DFT results

With r2SCAN, we obtain for hcp Y (-0.75% [11-20] uniaxial strain) a mean atomic volume of 33 A^3/atom. In the lab, unstrained Y (P63/mmc) shows a volume of 33.01 Å³/atom (diffraction).

Calculations on TiWO$_{5}$ (titanium tungsten oxide) (I4mm) (under 20 GPa pressure) with r2SCAN+rVV10 yield a mean atomic volume of 14 A^3/atom.

Calculations on Ta$_{2}$VN$_{3}$ (tantalum vanadium nitride) (P-6m2) with PBE yield a mean atomic volume of 10 A^3/atom.

With PBE, we obtain for L12 AuAg3 (Pm-3m) a mean atomic volume of 18 A^3/atom.

With PBE, we obtain for the La-Ni-Sn compound LaNi$_{4}$Sn$_{2}$ (I4/mcm) a mean atomic volume of 17 A^3/atom.

With PET-MAD-S 1.6 (machine-learned potential), we obtain for TaNb$_{3}$Si$_{3}$Ge (Pm) (+1.2% [001] uniaxial strain) (remark: doubtful: it relaxed to a cell whose proportions differ from the given one's by over 8%) a mean atomic volume of 16 A^3/atom.

With PBEsol, we obtain for MgGeN$_{2}$ (P-6m2) a mean atomic volume of 11 A^3/atom.

Calculations on SrPbTi$_{2}$O$_{6}$ (strontium lead titanium oxide) (I-42m) with r2SCAN yield a mean atomic volume of 12 A^3/atom.

With PBEsol, we obtain for Hf$_{3}$ZrS$_{8}$ (hafnium zirconium sulfide) (Amm2) a mean atomic volume of 20 A^3/atom.

Calculations on the Pd-Al compound PdAl$_{2}$ (Fm-3m) with PET-OMAD-S (machine-learned potential) yield a mean atomic volume of 17 A^3/atom.

Calculations on ScTaP$_{2}$ (scandium tantalum phosphide) (P-3m1) (+2% (0001) biaxial strain) with PET-MAD-S 1.6 (machine-learned potential) yield a mean atomic volume of 18 A^3/atom.

Calculations on InAlN2 (P3m1) with PET-OMat-S (machine-learned potential) yield a mean atomic volume of 13 A^3/atom.

Calculations on Cu$_{2}$InAlSe$_{4}$ (copper indium aluminum selenide) (I-4) (+3% [100] uniaxial strain) with PBEsol yield a mean atomic volume of 23 A^3/atom.

With PBE, we obtain for Sc$_{2}$YAlO$_{6}$ (scandium yttrium aluminum oxide) (R3) a mean atomic volume of 11 A^3/atom.

With SevenNet-0 (machine-learned potential), we obtain for ScNbO$_{4}$ (scandium niobium oxide) (P-4m2) a mean atomic volume of 11 A^3/atom.

With PBE, we obtain for Ti3HfCP3 (R3m) a mean atomic volume of 15 A^3/atom.

Calculations on B$_{6}$N$_{5}$Sb (Cm) with PBE yield a mean atomic volume of 8 A^3/atom.

Calculations on TaMo2ReS8 (tantalum molybdenum rhenium sulfide) (Pmm2) (-0.5% biaxial strain in the (010) plane) with rev-vdW-DF2 yield a mean atomic volume of 18 A^3/atom.

Calculations on ScAgBr$_{4}$ (scandium silver bromide) (P2/m) (-2.4% [001] uniaxial strain) with PET-MAD-S 1.6+D3(BJ) (machine-learned potential) yield a mean atomic volume of 28 A^3/atom.

Calculations on TlBiSe$_{2}$ (thallium bismuth selenide) (R-3m) (+2% (0001) biaxial strain) with SevenNet-l3i5 (machine-learned potential) yield a mean atomic volume of 31 A^3/atom.

With PET-MAD-S 1.6+D3(BJ) (machine-learned potential), we obtain for CaCu$_{2}$O$_{2}$ (calcium copper oxide) (I4$_{1}$/amd) (under 5 GPa pressure) a mean atomic volume of 12 A^3/atom.

With MACE-MPA-0 (machine-learned potential), we obtain for the Pd-Ni-Ag-Cu compound Pd$_{2}$NiAg$_{2}$Cu$_{7}$ (Pmm2) a mean atomic volume of 14 A^3/atom.

Calculations on TlAl$_{2}$CAs (P4mm) (+2% (001) biaxial strain) with PET-OMat-S (machine-learned potential) yield a mean atomic volume of 21 A^3/atom.

With PBEsol, we obtain for LaBiAl$_{2}$O$_{6}$ (lanthanum bismuth aluminum oxide) (Imm2) a mean atomic volume of 11 A^3/atom.

Calculations on the Fe-Pt compound FePt (R-3m) with PBEsol yield a mean atomic volume of 14 A^3/atom. As measured, FePt (P4/mmm) has a volume of 13.70 Å³/atom (diffraction).

With PET-MAD-S 1.6 (machine-learned potential), we obtain for GaAl$_{2}$BN$_{4}$ (P3m1) a mean atomic volume of 10 A^3/atom.

Calculations on V$_{2}$Te$_{3}$ (vanadium telluride) (R-3) with PET-OMat-S (machine-learned potential) yield a mean atomic volume of 25 A^3/atom.

With PET-MAD-S 1.6 (machine-learned potential), we obtain for Mg3Ag (P63/mmc) a mean atomic volume of 20 A^3/atom.

With PBE+D3(BJ), we obtain for TiPtTe4 (P2/m) (at 4 GPa) a mean atomic volume of 24 A^3/atom.

With r2SCAN, we obtain for Hf2N2Te (P-3m1) a mean atomic volume of 16 A^3/atom.

Calculations on GeSiO$_{4}$ (Cmmm) (+2% [100] uniaxial strain) with r2SCAN yield a mean atomic volume of 9 A^3/atom.

With SCAN, we obtain for carobbiite (KF) a mean atomic volume of 19 A^3/atom. In experiments on it, the volume is 19.11 Å³/atom (diffraction).